Simulation summary

Task: estimate the the study of a defect (r²SCAN+rVV10, against HSE06's band edges) result for interstitial H in Na2BeH4 (space group P21/m).
Answer: mid-gap defect formation energy in the most favourable chemical-potential limit 1.11 eV

Q: What does r2SCAN meta-GGA give for AgKF2 (space group #166)?
A: The ΔEf is -2.02 eV per atom.

Task: estimate the DFT (PBE) result for the (01-12) surface plane of alpha-Ta2C.
Answer: vacuum work function 3.73 eV

Q: What does r2SCAN meta-GGA give for RbNaAl2GeSi (space group P4/nmm)?
A: The ΔEf is -0.18 eV per atom.

Q: What does PBE give for palladium on ruthenium (0001) at 190 °C under an applied strain of −0.2%?
A: The mean d-band energy is -2.35 eV, the lowest energy of exchange with the subsurface layer is 0.99 eV, the CO–metal stretching vibration frequency in the atop geometry is 440 cm^-1 and the adsorbed CO coverage is 0.45 ML.

Task: estimate the PBE result for Ir/Ru/Pt(111) at +0.5% strain.
Answer: mean d-band energy -2.20 eV, lowest energy of exchange with the subsurface layer 0.19 eV, ΔE(OH) − ΔE_scaling(OH) -0.05 eV and overpotential η of oxygen reduction 1.28 V

Q: What does r2SCAN meta-GGA give for InAsO4 (space group #62)?
A: The total magnetic moment per atom is 0.00 μB/atom.

Task: estimate the r2SCAN meta-GGA result for Zn3Pb8F22 (space group #1) (metal: Li, role: cathode).
Answer: V_avg (vs. Li, lower cutoff 1.5 V) 2.48 V, lithium storage capacity with a lower cutoff voltage of 1.5 V 260 mAh/g and relative volume change upon reaction with lithium down to 1.5 V 32 %

Q: What does DFT (PBEsol) give for Au5Ba (space group #191) (compare: elements)?
A: The volume calculated with the PBEsol functional is 21.38 Å^3/atom and the E_f (PBEsol) is -0.438 eV per atom.
In experiments on it, the volume is 21.23 Å³/atom (diffraction).

Task: estimate the r²SCAN+rVV10 result for the (10-11) surface plane of WC-type ZrTe.
Answer: specific surface energy 1.32 J m⁻²

Q: What does r²SCAN+rVV10 give for PdPS (space group #15)?
A: The volume per atom is 18.1 Å^3/atom.

Q: What does r²SCAN+rVV10 give for ZnCsSb (space group #194)?
A: The volume per atom is 35.6 Å^3/atom.

Task: estimate the PBEsol result for Si: the Si(001) surface with 2 P and 4 H added, structure 8387ed.
Answer: E − E_initial -3.51 eV

Task: estimate the r²SCAN+rVV10 result for the (110) surface plane of TlKF2 (space group #14).
Answer: specific surface energy 0.30 J m⁻²

Q: What does r2SCAN meta-GGA give for Rh3CoO6 (space group #4)?
A: The bulk modulus K is 266 GPa.

Task: estimate the LDA result for Hf-gated AlN/GaN (6 ML barrier, ε = −1.6%, In in channel layer 2) (remark: planes in order from the GaN).
Answer: areal carrier density 23.0 10¹²/cm², mean value of the barrier height 1.65 eV, buckling of the flattest nitride plane 0.57 Å, depth of the confined electron gas 3.43 Å and intersubband spacing 1.02 eV